First-principles data

| Compound | Symmetry | Case | measured | Theory | Remark | Result |
|---|---|---|---|---|---|---|
| Cu3InO2 | Cmce | (110)-oriented surface, 4.6 Å film | - | HSEsol | - | calculated bandgap energy 1.96 eV |
| Sn4CuAuPd2 | - | (10-10)-oriented film, about 11 Å thick, with Sb for the outermost Sn | - | optPBE-vdW | - | electron work function 4.78 eV |
| Ca2BN2Cl | Pnma | (001)-oriented surface, 13.4 Å film | bulk Ca2BN2Cl (Pnma): band gap = 3.99 eV (powder, diffuse reflectance) | HSE06 hybrid DFT | - | calculated bandgap energy 0.66 eV |
| CuTi2Te4 | I41/amd | - | - | DFT (PBEsol) | - | density of electronic states g(E) within roughly 0.4 eV on either side of the Fermi level 0.657 states/eV per atom; spin polarization P close to the Fermi level 15.32 %; maximum atom-resolved spin moment 0.221 μB |
| NbHf2SiC4 | Pmc21 | point defect V_Hf^{0} (site 1 of 2), 32-atom cell, from the pure elements | - | DFT-LDA | doubtful: it includes the strain energy of another functional's geometry | E_form 5.76 eV |
| AlZnAuSc | F-43m | (110)-oriented surface, 11.4 Å film | - | MGGAC | - | electron work function 4.24 eV |
| CuAl2-type FeGe2 | - | point defect Sc_Ge, 1 in 16 | - | HSE06 hybrid DFT | - | density of electronic states g(E) within roughly 0.4 eV on either side of the Fermi level 0.270 states/eV per atom; spin polarization P close to the Fermi level 13.55 %; net μ_spin per cell 16.24 μB; maximum atom-resolved spin moment 2.665 μB |
| TiMn2S6 | C2/m | - | - | rVV10 | - | density of electronic states g(E) within roughly 0.2 eV on either side of the Fermi level 0.238 states/eV per atom; spin polarization P close to the Fermi level -19.13 %; modulus of rigidity (Hill average) 15.01 GPa; E_Hill 39.60 GPa; maximum atom-resolved spin moment 2.757 μB; ν_H 0.319 |